First-principles data

crystal, symmetry, case, functional, remark, result, measured
TiHfTe4, P2/m, -, rev-vdW-DF2, -, D(E) averaged from about 0.4 eV below to about 0.4 eV above E_F 0.455 states/eV per atom, -
WV2Re2Al, Pm, 2 + 2 superlattice, r2SCAN+SOC, -, D(E) averaged from about 0.4 eV below to about 0.4 eV above E_F 0.538 states/eV per atom, -
SnSi3, I-42d, -, SCAN, -, effective mass of electrons 0.26 m0, -
ZnAuMg2Ba, I4mm, -, HSE06, -, average volume per atom 26.1 Å^3/atom, -
AlZn2Ca4, R-3m, -, HISS, -, average volume per atom 29.2 Å^3/atom, -
B2 rhodium aluminide, Pm-3m, -, r2SCAN+rVV10, -, enthalpy of formation -1.16 eV/atom, "formation enthalpy -212.7 kJ/mol (powder, direct synthesis calorimetry)"
NiPt2Ta, I4/mmm, -, PBEsol, -, D(E) averaged from about 0.4 eV below to about 0.4 eV above E_F 0.486 states/eV per atom, -
ZrTiMn2Co2, P-4m2, 2 + 2 superlattice, PBEsol, -, average volume per atom 12.8 Å^3/atom, -
HoOH, F-43m, -, SOGGA11, doubtful: the cell isn't fully relaxed, net magnetization 1.33 μ_B/atom, -
Na4SiGeO6, Cm, superlattice period 2 + 2, r2SCAN, doubtful, hole conductivity effective mass (directional harmonic mean) 5.094 m0, -
AuCuS2F2, P2/m, superlattice period 1 + 1, LDA, -, enthalpy of formation -0.63 eV/atom, -
Ba2Cu2BiAs, P-6m2, 1 + 1 superlattice, r2SCAN, -, density 6.760 g/cc; average nearest-neighbor distance 2.897 Å; unit-cell parameter a 4.543 Å; unit-cell parameter c 9.422 Å; mean separation ⟨d⟩ between bismuth and its 3 closest neighbors 2.623 Å; mean separation ⟨d⟩ between arsenic and its 3 closest neighbors 2.623 Å, -